Computed values

tetragonal PTO [#99], -3.6% (001) biaxial strain, out-of-plane dimension fixed
functional: TPSS
calculated band gap: 1.5 eV

B$_2$FeMn [#11], ε$_{biax}$ = +1% in the (001) plane
functional: PBEsol
net magnetization: 0.8 Bohr magnetons per atom
experimental value: unstrained B2FeMn (alloy, Pnma): saturation moment per atom = 0.6816 μB (magnetometry)

NdCo3NiC [#191]
functional: PBE
lattice constant a: 5.061 Å
c: 6.714 Å

hexagonal diamond (carbon), ε$_{biax}$ = -0.8% in the (0001) plane
functional: RPBE
CBM effective mass: 0.38 m₀
experimental value: unstrained C (diamond, Fd-3m): electron mass = 0.386 m_e (single crystal, conductivity, time-resolved cyclotron resonance)

L11 NiCu [R-3m], +1% biaxial strain in the (0001) plane
functional: LDA
remark: doubtful
net magnetization: 0.0 Bohr magnetons per atom

Cd$_3$Mg$_3$SeTe$_5$ [#156]
functional: GLLB-SC
hole conductivity effective mass (directional harmonic mean): 0.372 m₀

ordered Ga$_{0.5}$Al$_{0.5}$Sb [#8], uniaxially strained by +3% along [010], zero transverse strain
functional: PET-OMat-S+D3(BJ) (machine-learned potential)
ΔE vs. the undeformed cell: 7.308 meV per atom
σ (uniaxial, tension positive): 2.684 GPa

As$_2$CaCd$_2$ [#164], -1.5% (0001) biaxial strain, out-of-plane dimension fixed
functional: PBE
remark: without LO-TO splitting
highest phonon wavenumber at q = 0 (without LO–TO splitting): 185 1/cm

AgCu$_2$Sn$_2$ [#156]
functional: PBEsol
crystallographic density D$_x$: 8.630 g/cc
average nearest-neighbor distance: 2.633 Å
lattice constant a: 4.409 Å
c: 5.400 Å
average Cu-site bond length (11 nearest neighbors): 2.796 Å

Cs2ZrI6 [Fm-3m]
functional: MACE-MPA-0 (machine-learned potential)
ΔH$_f$: -1.4 eV atom⁻¹

LaYAl2O6 [R32], -0.8% biaxial strain in the (0001) plane
functional: PBEsol
lattice constant a: 5.272 Å
c: 12.92 Å
crystallographic density D$_x$: 6.052 g/cc
average nearest-neighbor distance: 1.976 Å
shortest Y–neighbor distance in the first coordination shell: 2.266 Å
longest Y bond length in the first coordination shell: 2.266 Å

TaVN2 [P4/mmm]
functional: WC
net magnetization: 0.2 Bohr magnetons per atom